DFT results

Within MACE-MPA-0 (machine-learned potential), TaYSiGe in Pmc2$_1$ (1 + 1 superlattice) is found to have an average volume per atom of 18.5 Å³ per atom.
FePdNiPt intermetallic in P4/mmm (1 + 1 superlattice) was studied in DFT-LDA (remark: doubtful: it includes the strain energy of another functional's geometry), where its formation energy per atom equals -0.03 eV atom⁻¹.
A two-dimensional crystal of WSeTe (two layers, parallel, Te over Se) was studied in HSE06@PBE, where its calculated band gap E$_g$ equals 1.34 eV.
Within r2SCAN meta-GGA, a two-dimensional crystal of AsSbSe$_2$Te (two layers, turned 180°, Se over Se) (remark: doubtful) is found to have an electron affinity χ of 4.94 eV.
Within GFN1-xTB (tight binding), CaF2-type CoSi$_2$ is found to have an average volume per atom of 13.7 Å³ per atom. Experimentally, it has a volume of 12.87 Å³/atom (diffraction).
Within PBE+D3(BJ), Ta$_4$Se$_7$S in Cm is found to have an average volume per atom of 21.2 Å³ per atom.
palladium germanide (PdGe) in P6$_3$/mmc was studied in r2SCAN meta-GGA, where its D$_{calc}$ equals 8.818 g/cc, its avg. NN distance r$_{NN}$ equals 2.566 Å, its lattice parameter a equals 3.690 Å, its unit-cell edge length c equals 5.719 Å and its mean Pd–neighbor distance (6 nearest neighbors) equals 2.566 Å.
Within HSEsol, a two-dimensional crystal of tin oxide (SnO$_2$) is found to have an E$_{vac}$ − E$_{VBM}$ of 9.71 eV.
CsRbSnCl6 in F-43m (1 + 1 superlattice) was studied in PET-OMat-S (machine-learned potential), where its B$_0$ equals 9 GPa.
TaMo2 in Fmmm was studied in LAK, where its calculated band gap E$_g$ equals 0.00 eV.
Within DFT (PBEsol), NiAuMg$_2$ intermetallic in P4/mmm is found to have a DOS within ~0.4 eV of E$_F$ of 0.475 states/eV per atom.
Within DFT-LDA, AlIn$_3$N$_2$Sb$_2$ in Pmm2 is found to have a calculated band gap E$_g$ of 0.00 eV.